Computed values

formula, symmetry, case, experiment, functional, remark, result
MgCdZnO3, Cm, "+3% biaxial strain in the (001) plane, other dimensions held", -, PBE, -, average in-plane stress (tensile positive) 6.136 GPa
ordered MgS0.8Te0.2, I-4m2, -, -, PET-MAD-S 1.6 (machine-learned potential), -, lowest optical phonon frequency at Γ (imaginary shown as negative) 60.26 cm^-1
Mg2CdZnS4, C2/m, -, -, PBE, -, theoretical minimum direct energy gap 1.338 eV
TaMo2C3, P-6m2, -0.8% uniaxial strain along [0001], -, PET-OMat-S (machine-learned potential), -, strain energy 1.394 meV atom⁻¹; uniaxial stress (tension positive) -5.260 GPa
Cu2MnSnS4, Fmm2, -, -, PET-OMat-S (machine-learned potential), -, average volume per atom 20.6 A^3/atom
In2Au3Sb5, R3m, -, -, PET-OMat-S (machine-learned potential), -, average volume per atom 32.3 A^3/atom
H2YGaO4, Pm, "-3% biaxial strain in the (001) plane, other dimensions held", -, PET-MAD-S 1.6 (machine-learned potential), -, strain energy 16.72 meV atom⁻¹; average in-plane stress (tensile positive) -10.07 GPa
Zn8S7Se, P3m1, -, -, PBEsol, -, average volume per atom 19.6 A^3/atom
ZrNbW2N4, Pmm2, "-1.5% biaxial strain in the (001) plane, other dimensions held", -, r2SCAN, doubtful, strain energy 13.00 meV atom⁻¹
ordered In0.375Ga0.625Se0.75S0.25, P3m1, -1% biaxial strain in the (0001) plane, -, r2SCAN+D3(BJ), -, effective mass of electrons 0.16 mₑ
Mg2Co3Cu3C2, P-4m2, -, -, MACE-MPA-0 (machine-learned potential), without LO-TO splitting, highest phonon wavenumber at q = 0 (without LO–TO splitting) 526 cm^-1
In2GaP2As, Imm2, -, -, HSE06@PBE, -, theoretical bandgap energy 0.81 eV
TiSn3S8, R-3m, -, -, r2SCAN, -, effective mass of electrons 0.53 mₑ
Ba2SrSi6, P-3m1, -, -, LDA, -, DOS near E_F (about ±0.2 eV) 0.315 states/eV per atom
hexagonal DyH3O3, P6_3/m, -, "net moment 1.37 μB/atom (along c, by magnetisation measurements, on a single crystal)", r2SCAN, -, magnetization M 0.71 μB per atom
BaCaHf2O6, P4/mmm, -, -, MACE-MPA-0 (machine-learned potential), without LO-TO splitting, highest phonon wavenumber at q = 0 (without LO–TO splitting) 810 cm^-1
ordered In0.5Al0.5As0.5Sb0.5, Pmm2, +1% biaxial strain in the (001) plane, -, PBEsol, -, average volume per atom 29.5 A^3/atom
copper tantalum telluride (Cu3TaTe4), P-43m, -, -, PBE, -, lowest optical phonon frequency at Γ (imaginary shown as negative) 61.04 cm^-1
Mn3Ni2Si, Fd-3m, "+1.5% biaxial strain in the (001) plane, other dimensions held", -, PBEsol, -, DOS near E_F (about ±0.4 eV) 0.711 states/eV per atom; degree of spin polarisation around E_F -23.98 %; largest atomic spin magnetic moment 3.308 Bohr magnetons; strain energy 5.821 meV atom⁻¹; average in-plane stress (tensile positive) 5.247 GPa
Ta6CN2, P-31m, P-31m order with 67% unlike pairs, -, r2SCAN, -, average volume per atom 13.5 A^3/atom
Ba2HgFeS4, P4/mmm, -1% biaxial strain in the (110) plane, -, PBEsol, -, out-of-plane strain ε_⊥ for the (110) orientation 0.494 %
B2NAs, P-4m2, -, -, PBEsol, -, B_0 206 GPa
Ga4Sn3Pb, I-42m, at 1.5 GPa, -, LAK, -, DOS near E_F (about ±0.2 eV) 0.435 states/eV per atom
elpasolite caesium lithium yttrium chloride, Fm-3m, +2% uniaxial strain along [110], unstrained Cs2LiYCl6 (Fm-3m): band gap 7.5 eV (estimate from optical spectroscopy), GW (G0W0@PBE), -, theoretical minimum direct energy gap 7.734 eV